Compound & Space group & System & Functional & Remark & Result & measured \\
\hline
ordered Zr₀.₅Ti₀.₅Se₂ & P2₁/m & - & PBEsol & - & density 5.957 g/cm³; mean distance to the nearest neighbour 2.602 Å; lattice constant a 6.771 Å; lattice constant b 3.784 Å; lattice constant c 10.43 Å; β of the conventional cell 108.3 ° & - \\
GeSi2O6 & C2 & - & PET-OMat-S (machine-learned potential) & - & volume 14 Å³/atom & - \\
PbNdZnTaO6 & F-43m & at 5 GPa & PBE & - & volume 13 Å³/atom & - \\
SnSi7C8 & Cm & +4.5% shear strain between [001] and [010] & PBEsol & - & hole mass (harmonic mean over directions) 0.704 m_e; energy relative to the unstrained cell 11.50 meV/atom; shear stress 7.458 GPa & - \\
CdHgS2 & R3m & +0.5% uniaxial strain along [11-20] & Stillinger-Weber (force field) & without LO-TO splitting & highest zone-center phonon frequency 370 cm-1 & - \\
Ta2O5 & Cmmm & -2.4% biaxial strain in the (001) plane & HSE06@PBE & - & computed smallest direct gap 4.472 eV & unstrained Ta2O5 (Amm2): band gap 4.0 eV (powder, diffuse reflectance) \\
Ca₂Cu₆P₅ & I4/mmm & (001) biaxial strain, ε = -1% & AM05 & - & density of states within about 0.4 eV of the Fermi level 0.212 states/eV per atom & - \\
YAl₃N₄ & C2/m & - & GLLB-SC & - & computed band gap 3.6 eV & - \\
ordered Mg₀.₆Zn₀.₄O & R3̄m & -4.5% biaxial (0001) strain at constant perpendicular cell length & PBE & - & hole mass (harmonic mean over directions) 1.147 m_e; energy relative to the unstrained cell 53.10 meV/atom; mean in-plane stress, positive in tension -21.22 GPa & - \\
rock-salt LiCl & - & - & rev-vdW-DF2 & - & volume 17 Å³/atom & volume 17.00 Å³/atom (diffraction) \\
CaZnO2 & P-4m2 & - & LDA & - & formation energy -2.3 eV/atom & - \\
Sn₄Ge₄Te₉S₃ & P1 & under uniaxial strain of -3% in the [100] direction & rVV10 & - & lattice constant a 7.538 Å; lattice constant b 8.091 Å; lattice constant c 10.78 Å; density 5.206 g/cm³; mean distance to the nearest neighbour 2.573 Å; shortest distance from S to its first shell of neighbours 2.275 Å & - \\
2H-SnS2 & P-3m1 & -3.6% biaxial strain in the (0001) plane & HSE06 & - & computed smallest direct gap 2.732 eV & unstrained SnS2 (CdI2 type, P-3m1): smallest direct gap 2.88 eV (single crystal, forbidden direct transitions, optical absorption) \\
HfZrTi₂Si₄ & Pm & - & vdW-DF & - & density of states within about 0.2 eV of the Fermi level 0.306 states/eV per atom & - \\
Co5Cu3 & Fmm2 & - & MEAM (force field) & - & volume 12 Å³/atom & - \\
CuAl₃ & C2/m & - & PBEsol & - & bulk modulus 100 GPa & - \\
SnSi3C2Ge2 & Pm & - & LAK & doubtful: it includes the strain energy of another functional's geometry & formation energy 0.3 eV/atom & - \\
In2Ga3N5 & C2 & -1% uniaxial strain along [010] & PBEsol & - & volume 13 Å³/atom & - \\
InGaZnO4 & R3m & +0.8% biaxial strain in the (0001) plane & RPBE & - & mean electron effective mass 0.19 m_e & unstrained InGaZnO4 (amorphous): electron mass 0.34 m_e \\
RbGdHgSe₃ & Cmcm & - & PBE+U & - & lattice constant a 4.320 Å; lattice constant b 15.69 Å; lattice constant c 11.24 Å & - \\
MgSc7 & P-6m2 & - & LDA & - & lattice constant a 6.409 Å; lattice constant c 5.021 Å; density 3.151 g/cm³; mean distance to the nearest neighbour 3.113 Å; shortest distance from Mg to its first shell of neighbours 3.130 Å; longest distance from Mg to its first shell of neighbours 3.205 Å & - \\
Ni₂Co₅Pt₃ & P3m1 & - & PET-OMat-S (machine-learned potential) & - & volume 13 Å³/atom & - \\
hcp In & - & - & vdW-DF & doubtful & mean Fermi velocity 11.16 10⁵ m/s & - \\
GdLaRu₄Si₄ & Cmmm & - & MACE-MPA-0 (machine-learned potential) & without LO-TO splitting & highest zone-center phonon frequency 360 cm-1 & - \\
ZrTiO4 & F-43m & - & PBEsol & - & volume 27 Å³/atom & - \\
CuPt-ordered In₀.₅Ga₀.₅As & R3m & (0001) biaxial strain, ε = +1% & PBEsol & - & lattice constant a 4.198 Å; lattice constant c 20.31 Å; density 5.375 g/cm³; mean distance to the nearest neighbour 2.508 Å; shortest distance from Ga to its first shell of neighbours 2.449 Å; longest distance from Ga to its first shell of neighbours 2.534 Å & - \\
double perovskite Cs₂NaBiF₆ & - & - & SevenNet-l3i5 (machine-learned potential) & - & volume 20 Å³/atom & volume 19.40 Å³/atom (diffraction) \\
Ru₂PtNiSi₄ & Pm & - & PBE & - & lattice constant a 5.534 Å; lattice constant b 3.119 Å; lattice constant c 6.336 Å; density 8.627 g/cm³; mean distance to the nearest neighbour 2.391 Å; β of the conventional cell 90.22 ° & - \\
TaVAsP & Imm2 & - & PET-OMat-S (machine-learned potential) & - & lowest optical phonon at the zone centre (negative if imaginary) 164.7 cm⁻¹ & - \\
SiSe₂ & I4̄2d & - & PET-MAD-S 1.6 (machine-learned potential) & - & volume 26 Å³/atom & SiSe2 (Ibam): volume 28.28 Å³/atom (diffraction) \\
ordered Sn₀.₂₅Ge₀.₇₅I₂ & P6̄m2 & - & r²SCAN+rVV10 & doubtful: it includes the strain energy of another functional's geometry & formation energy -0.5 eV/atom & - \\
HfTaTiN3 & Imm2 & - & PBE & - & density 11.56 g/cm³; mean distance to the nearest neighbour 2.177 Å; lattice constant a 3.117 Å; lattice constant b 4.400 Å; lattice constant c 9.414 Å; mean distance from the Ta site to its 6 nearest neighbours 2.216 Å & - \\